Ag2 Ge1 Hg1 Se4 [I-42m] | r2SCAN+rVV10 | volume: 26.1 Å³ per atom
ilmenite-type LiNbO3 [R-3] | r²SCAN | volume: 11.1 Å³ per atom; vs experiment: volume = 11.26 Å³/atom (diffraction)
Bi1 Gd3 O3 [C2/m] | r²SCAN | volume: 19.6 Å³ per atom
orthorhombic aluminum molybdate | r²SCAN | volume: 15.2 Å³ per atom
Hf1 Se3 Sn1 [P2_1/m] | r2SCAN+rVV10 | volume: 26.8 Å³ per atom
ScPSe3S [P-1] | r2SCAN+rVV10 | volume: 24.1 Å³ per atom
As7 Ga8 P1 [F-43m] | r²SCAN | volume: 22.4 Å³ per atom
Sc5Ge2.25Ga0.75 [P6_3/mcm], random solid solution | r²SCAN | volume: 20.3 Å³ per atom
pilsenite (Bi4Te3) [R-3m] | r2SCAN+rVV10 | volume: 34.6 Å³ per atom; vs experiment: volume = 34.22 Å³/atom (diffraction)
corundum-type In2O3 [R-3c] | r²SCAN | volume: 12.8 Å³ per atom; vs experiment: volume = 12.61 Å³/atom (diffraction)
RhZn0.767Al0.233 [Pm-3m], random solid solution | r²SCAN | volume: 13.2 Å³ per atom
zinc-blende cadmium sulfide [F-43m] | r²SCAN | volume: 25.4 Å³ per atom; vs experiment: volume = 24.81 Å³/atom (diffraction)
CaIrSn [P4/nmm] | r2SCAN+rVV10 | volume: 22.8 Å³ per atom
Hf0.75Mg0.25B2 [P6/mmm], random alloy | r²SCAN | volume: 9.8 Å³ per atom
Ag2 Al1 In1 Te4 [I-4] | r2SCAN+rVV10 | volume: 31.8 Å³ per atom
V3.75Mo1.25Si3 [I4/mcm], random solid solution | r²SCAN | volume: 13.2 Å³ per atom
Zn0.25Co0.75PtF6 [R-3], random solid solution | r2SCAN+U | volume: 12.3 Å³ per atom
TiTe0.485S1.515 [P-3m1], random alloy | r2SCAN+rVV10 | volume: 21.8 Å³ per atom
GaS0.5Te0.5 [P6_3/mmc], random solid solution | r2SCAN+rVV10 | volume: 26.4 Å³ per atom
Nb3Te0.75Pb0.25 [Pm-3n], random alloy | r²SCAN | volume: 18.5 Å³ per atom
Mg1.75Ni0.25GeO4 [Fd-3m], random solid solution | r2SCAN+U | volume: 10.0 Å³ per atom
Ba3FeIr2O9 [P63/mmc] | r²SCAN | volume: 13.6 Å³ per atom
Zn0.75Cd0.25Te [P63mc], random alloy | r2SCAN+rVV10 | volume: 29.6 Å³ per atom
Bi2 Pb3 S4 Se2 [R-3m] | r2SCAN+rVV10 | volume: 27.0 Å³ per atom